Compound & Space group & Case & experiment & Theory & Remark & Result \\
\hline
Pt2HfGe2 & I4/mmm, No. 139 & - & - & r²SCAN & - & volume 17.3 Å3/atom \\
V2InO6 & C2/m, No. 12 & - & - & PET-OMat-S (machine-learned potential) & - & lowest zone-centre optic mode frequency (negative when imaginary) -527.5 1/cm \\
ordered Cd0.5Hg0.5S0.5Se0.5 & P3m1, No. 156 & -2.4% biaxial strain in the (0001) plane, other dimensions held & - & TPSS & doubtful: the gap is so narrow that the bands may be crossed or inverted & theoretical E_g 0.04 eV \\
C5H6IN3O2 & P212121, No. 19 & at 0.5 GPa & C5H6IN3O2 (P212121) at ambient pressure: optical gap = 2.53 eV (UV-Vis transmission cutoff) & MN12-SX & - & theoretical minimum direct band gap 2.536 eV \\
Co2Cu4Al & C2/m, No. 12 & -3% biaxial strain in the (001) plane, other dimensions held & - & r²SCAN & - & electronic density of states near the Fermi level (within about 0.2 eV) 0.604 states/eV per atom; spin polarisation of the electronic states near the Fermi level -49.59 %; max. atomic spin moment m_s 1.380 μB \\
Cr2TaMoC4 & Pmm2, No. 25 & -0.75% uniaxial strain along [010] & - & MACE-MPA-0 (machine-learned potential) & - & energy difference ΔE with respect to the unstrained lattice 0.826 meV per atom; uniaxial stress (tension positive) -3.650 GPa \\
RbAg2PS4 & I-42m & - & - & PET-OMat-S (machine-learned potential) & - & volume 24.0 Å3/atom \\
L10 FeNi & - & at 4 GPa & FeNi (P4/mmm) at ambient pressure: volume = 11.49 Å³/atom (diffraction) & r²SCAN & - & volume 10.9 Å3/atom \\
EuOH & R-3m, No. 166 & - & - & SevenNet-l3i5 (machine-learned potential) & - & volume 14.4 Å3/atom \\
Mn7Ru & Im-3m, No. 229 & - & - & GGA-PBEsol & - & electronic density of states near the Fermi level (within about 0.2 eV) 1.569 states/eV per atom; spin polarisation of the electronic states near the Fermi level 77.70 %; Voigt–Reuss–Hill shear modulus 61.80 GPa; aggregate Young's modulus Y (VRH) 166.7 GPa; elastic stiffness constant C11 205.9 GPa; elastic stiffness constant C12 172.8 GPa \\
ScHfP2 & R-3m, No. 166 & - & - & MACE-MPA-0 (machine-learned potential) & - & K_0 113 GPa \\
Mn7Ni & Pmmm, No. 47 & +1.5% biaxial strain in the (001) plane & - & PBEsol+DMFT & - & maximum PM-phase persistent d-shell moment 0.926 μB; largest instantaneous d-shell moment m_inst 2.259 μB; quasiparticle mass renormalisation 2.024 \\
Hg9Li & Pmmm, No. 47 & on the lattice of Ag9Li & - & GGA-PBEsol & - & Voigt–Reuss–Hill shear modulus 18.00 GPa; aggregate Young's modulus Y (VRH) 52.61 GPa; Voigt-Reuss-Hill Poisson ratio ν_VRH 0.461; polycrystalline P-wave velocity 3.694 km/s; isotropic aggregate V_S 0.993 km/s; Debye temperature Θ_D from the average sound velocity 132.5 K \\
CSe2 (carbon diselenide) & P42/mnm, No. 136 & at 4 GPa & - & rVV10 & without LO-TO splitting & top zone-centre optical mode 1233 1/cm \\
C5Cl3MnO5Sn & P21/c, No. 14 & -2% biaxial strain in the (001) plane & - & r²SCAN+rVV10 & - & distance from Mn to its farthest first-shell neighbor 1.855 Å \\
IrNi5 & C2/m, No. 12 & +1.6% uniaxial strain along [001], other dimensions held & - & PET-OMat-S (machine-learned potential) & - & energy difference ΔE with respect to the unstrained lattice 3.220 meV per atom; uniaxial stress (tension positive) 5.481 GPa \\